alpha-LiFeO2-type lithium indate / G₀W₀@r2SCAN / calculated band gap by G0W0: 3.99 eV [measured: optical gap 4.0 eV (from a Tauc plot, at an unstated temperature, by diffuse reflectance, on a powder)]
spinel zinc aluminum selenide / G₀W₀@r2SCAN / calculated band gap by G0W0: 3.04 eV [measured: ZnAl2Se4 (I-4): band gap 3.52 eV (13 K, optical energy gap)]